DFT results

As measured, C24H16S2 (P21/c) at ambient pressure has a volume of 10.14 Å³/atom (293 K, diffraction).
Q: What does r²SCAN+D3(BJ) give for C₂₄H₁₆S₂ (P2₁/c) (at 1 GPa)?
A: The mean atomic volume is 9.0 Å³ per atom.

Task: estimate the MACE-MPA-0 (machine-learned potential) result for Ru3Ge4 (C2/m).
Answer: mean atomic volume 16.7 Å³ per atom

As measured, unstrained C6H6S6 (P21/c) has a volume of 13.81 Å³/atom (293 K, diffraction).
Q: What does r²SCAN+D4 give for C₆H₆S₆ (P2₁/c) (+1.6% uniaxial strain along [010])?
A: The mean atomic volume is 13.5 Å³ per atom.

Q: What does PET-MAD-S 1.6 (machine-learned potential) give for WGaCl6 (F-43m)?
A: The mean atomic volume is 27.8 Å³ per atom.

Measurements on PdSe2 (Pbca) find a volume of 21.20 Å³/atom (diffraction).
Task: estimate the r²SCAN+D3(BJ) result for monoclinic PdSe₂.
Answer: mean atomic volume 20.3 Å³ per atom

Q: What does MACE-MPA-0 (machine-learned potential) give for TiNiAl6 (C2/m) (at 2.5 GPa) (remark: doubtful: it relaxed to a cell whose proportions differ from the given one's by over 8%)?
A: The mean atomic volume is 14.6 Å³ per atom.

Q: What does r²SCAN give for TiRhCuSn (F4̄3m)?
A: The mean atomic volume is 15.3 Å³ per atom.

Q: What does LDA give for ordered CdSe₀.₂₅Te₀.₂₅S₀.₅ (Amm2) (+1.6% biaxial strain in the (100) plane)?
A: The mean atomic volume is 27.7 Å³ per atom.

Q: What does PBEsol give for Zr3TiO8 (P-43m)?
A: The mean atomic volume is 10.8 Å³ per atom.

Experiment gives CO2 (Pa-3) a volume of 14.82 Å³/atom (150 K, diffraction).
Task: estimate the r²SCAN result for CO₂ (P2₁/c).
Answer: mean atomic volume 7.4 Å³ per atom

Task: estimate the r²SCAN result for wurtzite SnC (P6₃mc).
Answer: mean atomic volume 16.1 Å³ per atom

Q: What does r²SCAN give for LaLuAsBi (R3m)?
A: The mean atomic volume is 29.5 Å³ per atom.

Task: estimate the r²SCAN result for AgAlSTe (C2) (C2 order).
Answer: mean atomic volume 25.4 Å³ per atom

Task: estimate the PET-MAD-S 1.6 (machine-learned potential) result for PbSiGe₆ (I4̄) (-2.25% biaxial strain in the (110) plane).
Answer: mean atomic volume 23.8 Å³ per atom

Q: What does r²SCAN+rVV10 give for Sn2PtTe6 (P-3m1)?
A: The mean atomic volume is 29.7 Å³ per atom.

Task: estimate the SevenNet-l3i5+D3(BJ) (machine-learned potential) result for SnCd₄Te₅ (R3m).
Answer: mean atomic volume 36.4 Å³ per atom

Q: What does r²SCAN give for ordered KLi₂Sb₀.₅As₀.₅ (Pmm2)?
A: The mean atomic volume is 25.4 Å³ per atom.

Task: estimate the PBEsol result for Co₂AlSn (P4/mmm) (P4/mmm order with 67% unlike pairs).
Answer: mean atomic volume 13.1 Å³ per atom

Measurements on C7H7Cl2CuN7 (P-1) at ambient pressure find a volume of 12.40 Å³/atom (173 K, diffraction).
Q: What does rVV10 give for C₇H₇Cl₂CuN₇ (P1̄) (at 1.5 GPa) (remark: doubtful: the cell isn't fully relaxed)?
A: The mean atomic volume is 10.9 Å³ per atom.

Q: What does r²SCAN give for YPd₄Cu₂In (R3̄m)?
A: The mean atomic volume is 16.2 Å³ per atom.

Q: What does BEEF-vdW give for TaWIr₆ (P6̄m2) (+1% biaxial strain in the (0001) plane)?
A: The mean atomic volume is 15.2 Å³ per atom.

Task: estimate the r²SCAN result for ordered GdCuAl₀.₅Ga₂.₅ (Amm2).
Answer: mean atomic volume 17.9 Å³ per atom

Task: estimate the SevenNet-l3i5 (machine-learned potential) result for Cu2AgSn6 (C2/m).
Answer: mean atomic volume 23.2 Å³ per atom

Q: What does MACE-MPA-0 (machine-learned potential) give for LaNiO2 (P4/mmm) (+0.8% uniaxial strain along [001])?
A: The mean atomic volume is 13.4 Å³ per atom.

Experimentally, ZnTe (F-43m) has a volume of 28.22 Å³/atom (diffraction).
Q: What does r²SCAN give for ZnTe (P6₃mc)?
A: The mean atomic volume is 28.6 Å³ per atom.

Task: estimate the HSE06 result for Ta2N (P-31m).
Answer: mean atomic volume 13.2 Å³ per atom

Q: What does rev-vdW-DF2 give for B₄NP₂As (Pmm2)?
A: The mean atomic volume is 14.6 Å³ per atom.

Task: estimate the PBEsol result for CaIn2As (P4/mmm).
Answer: mean atomic volume 23.7 Å³ per atom

Q: What does HSEsol give for Ag₈In₂SnPbSb₄ (Cmmm)?
A: The mean atomic volume is 22.6 Å³ per atom.

Q: What does BEEF-vdW give for MnCu₄S₅ (I4̄)?
A: The mean atomic volume is 18.2 Å³ per atom.

Task: estimate the PET-OMAD-S (machine-learned potential) result for TaNb6WC4 (P3m1).
Answer: mean atomic volume 13.6 Å³ per atom

Task: estimate the r²SCAN result for Ba₂MgAg₃Sn₄ (P4̄m2).
Answer: mean atomic volume 27.3 Å³ per atom